First-principles data

Q: What does LDA give for the (010) face of CaPtGa (Pnma, no. 62) (6.6 Å thick film)?
A: The electron work function is 3.21 eV.

Q: What does GGA-PBEsol give for the (311) face of diamond-cubic Ge (H-capped slab of thickness 5.2 Å)?
A: The IP is 5.07 eV.

Task: estimate the rev-vdW-DF2 result for a two-dimensional structure of orthorhombic GeS (number of layers: 3).
Answer: IP 5.11 eV
When GeS (orthorhombic (GeS-type, Pnma)) is measured, the ionisation energy is 5.7 eV (photoemission).

Task: estimate the GGA-PBEsol result for the (001) surface of HfMoSi (Pnma) (16.3 Å film).
Answer: ⟨d$_{NN}$⟩ 2.563 Å, film thickness (nucleus to nucleus) 14.62 Å and shortest interatomic contact 2.470 Å

Task: estimate the LDA result for Si-site Ge (5-fold site) in CeIr$_2$Si$_2$ (Cmme, no. 67) (site fraction 1/12).
Answer: DOS near E$_F$ (about ±0.4 eV) 1.168 states/eV per atom, spin polarisation near the Fermi level 11.78 % and largest atomic spin magnetic moment 0.177 μB

Task: estimate the GGA-PBE result for ordered Hf$_{0.75}$Ti$_{0.25}$C (R$\bar{3}$m, no. 166).
Answer: calculated bandgap 0.00 eV

Task: estimate the PET-MAD-S 1.6 (machine-learned potential) result for Hf$_2$ZrMoPb$_2$ (Immm, no. 71) (remark: doubtful: it relaxed to a cell whose proportions differ from the given one's by over 8%).
Answer: wavenumber of the lowest-lying optical phonon at the Brillouin zone centre (negative if imaginary) 43.58 cm^-1

Q: What does PET-MAD-S 1.6 (machine-learned potential) give for Sc$_2$AlGaN$_4$ (Cm, no. 8)?
A: The cell volume per atom is 10.1 Å^3/atom.

Q: What does PW91 give for a neutral vacant Zn site in B3 ZnO (32-atom supercell)?
A: The total spin magnetic moment of the cell is 1.932 μB and the largest atomic spin magnetic moment is 0.281 μB.

Task: estimate the r²SCAN result for the (11-20) surface of FePd (R-3m) (8.1 Å film) (remark: doubtful: it includes the strain energy of another functional's geometry).
Answer: surface formation energy 1.78 J/m^2

Q: What does GGA-PBE give for the (11$\bar{2}$0) face of TiMoN$_2$ (P$\bar{6}$m2, no. 187) (7.2 Å thick film)?
A: The DOS near E$_F$ (about ±0.2 eV) is 0.672 states/eV per atom.

Task: estimate the r²SCAN result for the (010) face of InGa$_2$P$_2$As (Cm, no. 8) (8.0 Å thick film).
Answer: ⟨d$_{NN}$⟩ 2.386 Å, film thickness (nucleus to nucleus) 6.575 Å and shortest interatomic contact 2.319 Å

Q: What does PBEsol+D3(BJ) give for In$_5$GaAs$_6$ (Pm, no. 6) (remark: doubtful: it includes the strain energy of another functional's geometry)?
A: The E$_f$ is -0.15 eV/atom.

Q: What does GGA-PBE give for In-site Ge in HgInGaTe$_4$ (I$\bar{4}$, no. 82) (site fraction 1/5)?
A: The calculated maximum bandgap in the neighbourhood of the Fermi energy is 0.362 eV and the calculated electronic gap between occupied and empty levels is 0.000 eV.

Task: estimate the LDA result for the (11$\bar{2}$0) face of AgInSe$_2$ (P3m1, no. 156) (8.6 Å thick film).
Answer: calculated bandgap 0.77 eV
As measured, bulk AgInSe2 (I-42d) has a band gap of 1.22 eV (single crystal, 295 K, optical absorption edge).

Q: What does PET-MAD-S 1.6 (machine-learned potential) give for K$_2$MgZnF$_6$ (Fm$\bar{3}$m, no. 225)?
A: The B$_0$ is 82 GPa.

Task: estimate the GGA-PBEsol result for Al3InAs4 (P-43m).
Answer: lattice parameter a 5.772 Å, crystal density 4.279 g/cm³, ⟨d$_{NN}$⟩ 2.484 Å and average bond length from Al to its 4 closest atoms 2.467 Å

Task: estimate the LDA result for ordered Sc$_{0.25}$Al$_{0.75}$N (Cm, no. 8).
Answer: cell volume per atom 11.1 Å^3/atom

Task: estimate the GGA-PBEsol result for the (100) face of Ag$_2$InGaSe$_4$ (I$\bar{4}$, no. 82) (9.0 Å thick film).
Answer: surface formation energy 0.61 J/m^2

Task: estimate the r²SCAN result for a neutral Nb vacancy in NbP (I41md) (36-atom cell).
Answer: mean outward relaxation of the nearest neighbours around the defect -0.006 Å and largest host-atom relaxation distance 0.061 Å

Q: What does PBE0@PBE give for the (001) face of orthorhombic BaCl$_2$ (9.4 Å thick film)?
A: The CBM depth below vacuum is 0.99 eV.

Task: estimate the rev-vdW-DF2 result for MgScSe$_2$I (I$\bar{4}$m2, no. 119).
Answer: harmonic average of the effective mass of holes over crystal directions 1.206 m_e

Q: What does LDA give for Zn$_3$Al$_2$Si$_3$N$_8$ (Pm, no. 6)?
A: The E$_f$ is -1.19 eV/atom.

Q: What does LDA give for a two-dimensional structure of Janus PtSSe (P3m1, no. 156) (1 ML) (remark: doubtful)?
A: The IP is 5.77 eV.

Q: What does r²SCAN give for the (0001) face of MoPb$_2$ (P6$_2$22, no. 180) (5.0 Å thick film)?
A: The electron work function is 3.79 eV.

Q: What does rev-vdW-DF2 give for a two-dimensional structure of alpha-GeSe (number of layers: 4) (remark: doubtful)?
A: The cleaving energy is 0.45 J/m^2.

Q: What does GGA-PBEsol give for the (110) surface of tetragonal SiS2 (I-42d) (7.6 Å film)?
A: The ⟨d$_{NN}$⟩ is 2.069 Å, the film thickness (nucleus to nucleus) is 7.379 Å and the shortest interatomic contact is 1.946 Å.

Q: What does GGA-PBEsol give for the (001) face of rocksalt TiN (6.3 Å thick film)?
A: The surface formation energy is 1.48 J/m^2.

Q: What does rev-vdW-DF2 give for the (11-20) surface of AuInSeTe (R3m) (9.1 Å film)?
A: The CBM depth below vacuum is 4.66 eV.

Task: estimate the LDA result for VCl$_3$ (R$\bar{3}$, no. 148).
Answer: net magnetic moment μ 0.50 μ_B/atom

Q: What does GGA-PBEsol give for AgCd (Pm$\bar{3}$m, no. 221)?
A: The DOS near E$_F$ (about ±0.4 eV) is 0.275 states/eV per atom.

Q: What does GGA-PBEsol give for MgZn$_2$CdO$_4$ (Pm, no. 6)?
A: The conduction-band effective mass is 0.18 m_e.